DFT results

1. tetragonal BiOBr (P4/nmm): vdW-DF2 (remark: doubtful) hole effective mass (harmonic mean over directions) 1.071 m0
2. Al4SiC4 (P63mc), -2% biaxial strain in the (0001) plane: r²SCAN-L hole effective mass (harmonic mean over directions) 1.070 m0, ΔE vs. the undeformed cell 14.50 meV/atom, half-trace of the in-plane stress tensor (compression negative) -10.58 GPa
3. Cs4KCuO2S (P4/mmm): SCAN+rVV10 (remark: doubtful) hole effective mass (harmonic mean over directions) 2.091 m0
4. InAl4As4Sb (#119), (001) biaxial strain, ε_∥ = +2.4%, ε_⊥ = 0: LAK hole effective mass (harmonic mean over directions) 0.240 m0
5. delafossite InAgO2 (R-3m): r2SCAN meta-GGA (remark: doubtful) hole effective mass (harmonic mean over directions) 1.196 m0
6. sodium strontium selenide Na2SrSe2 (#164), (11-20) biaxial strain, ε_∥ = +2%, ε_⊥ = 0: GGA-PBEsol hole effective mass (harmonic mean over directions) 0.629 m0, ΔE vs. the undeformed cell 4.003 meV/atom, half-trace of the in-plane stress tensor (compression negative) 1.423 GPa
7. C2H4N2Te2 (#14): rVV10 (remark: doubtful) hole effective mass (harmonic mean over directions) 0.940 m0
8. C8H18N4O6 (P21/c), at 1 GPa: r²SCAN+rVV10 hole effective mass (harmonic mean over directions) 5.344 m0
9. C6H3F3 (#15): r²SCAN+D3(BJ)+SOC (remark: doubtful) hole effective mass (harmonic mean over directions) 7.241 m0
10. SrSn2NiF8 (P2/m), on the lattice of SrCo2NiF8: SOGGA hole effective mass (harmonic mean over directions) 1.448 m0, max. atomic spin moment m_s 1.599 Bohr magnetons
11. BWO (Bi2WO6) (#41), (001) biaxial strain, ε_∥ = -4.5%, ε_⊥ = 0: GGA-PBEsol (remark: doubtful) hole effective mass (harmonic mean over directions) 1.679 m0
12. C4H9N (P21/c), +6.75% shear strain between [100] and [010]: r²SCAN+rVV10 (remark: doubtful: the cell may not be fully relaxed) hole effective mass (harmonic mean over directions) 2.901 m0
13. Cs2KCrBrCl5 (#107): GGA-PBEsol (remark: doubtful) hole effective mass (harmonic mean over directions) 4.983 m0
14. LiSeAsO (Cm): r2SCAN meta-GGA (remark: doubtful) hole effective mass (harmonic mean over directions) 0.266 m0
15. α-germanium(II) sulfide, shear strain of +1.8% between the [100] and [010] directions: DFT-LDA hole effective mass (harmonic mean over directions) 1.147 m0; vs expt.: unstrained GeS (orthorhombic layered, Pnma): hole mass = 2.44 m_e (along c, 77 K, ARPES)
16. cubic monocalcium silicate perovskite (#221), uniaxially strained by -4.5% along [001]: WC hole effective mass (harmonic mean over directions) 0.871 m0, ΔE vs. the undeformed cell 18.98 meV/atom, axial stress under uniaxial loading (tensile positive) -15.60 GPa
17. molybdenum tungsten sulfide Mo3WS8 (#44): r²SCAN+D3(BJ) hole effective mass (harmonic mean over directions) 0.714 m0
18. C16H30Si2 (#2), at p = 0.5 GPa: rVV10 (remark: doubtful: two programs disagree under rVV10) hole effective mass (harmonic mean over directions) 2.724 m0
19. strontium calcium oxide Sr5CaO6 (#12): DFT-LDA hole effective mass (harmonic mean over directions) 0.802 m0
20. Cu2CdSiSeS3 (#1): r2SCAN meta-GGA (remark: doubtful) hole effective mass (harmonic mean over directions) 0.611 m0
21. C24H15F6O8BiS8 (#2): DFT-LDA hole effective mass (harmonic mean over directions) 1.727 m0
22. neon (Ne) (#229), ε_biax = +1% in the (001) plane: HSE06+D3 (remark: doubtful: two programs disagree under rVV10) hole effective mass (harmonic mean over directions) 6.009 m0
23. CdSbO2F (P21/m): r²SCAN+D3(BJ) hole effective mass (harmonic mean over directions) 0.860 m0
24. CH7P7O4 (Pc), at 1.5 GPa: rVV10 (remark: doubtful) hole effective mass (harmonic mean over directions) 1.402 m0
25. Ga2BiSbO8 (#71): r2SCAN meta-GGA hole effective mass (harmonic mean over directions) 1.367 m0, modulus of rigidity (Hill average) 95.50 GPa, aggregate Young's modulus Y (VRH) 246.8 GPa, Voigt-Reuss-Hill Poisson ratio ν_VRH 0.292, longitudinal sound velocity v_l (polycrystalline) 6.660 km s⁻¹
26. TlMgSbBr6 (#149), at p = 0.5 GPa: v2-sregTM hole effective mass (harmonic mean over directions) 1.999 m0
27. lithium potassium lead chloride LiKPb2Cl6 (#146): GGA-PBEsol hole effective mass (harmonic mean over directions) 0.914 m0, median energy of optical excitations 6.249 eV
28. lithium bismuth oxide Li3BiO4 (#121): r2SCAN meta-GGA (remark: doubtful) hole effective mass (harmonic mean over directions) 1.158 m0
29. C10H14N4O3 (#2): TASK (remark: doubtful) hole effective mass (harmonic mean over directions) 8.684 m0
30. C10HgMn2O10 (#2), at p = 1.5 GPa: r²SCAN+rVV10 hole effective mass (harmonic mean over directions) 3.187 m0
31. potassium gold sulfide KAuS2 (#63): DFT-LDA hole effective mass (harmonic mean over directions) 1.200 m0
32. potassium sodium thallium chloride KNaTl2Cl8 (#82), uniaxially strained by -3% along [100]: GGA-PBEsol (remark: doubtful) hole effective mass (harmonic mean over directions) 1.821 m0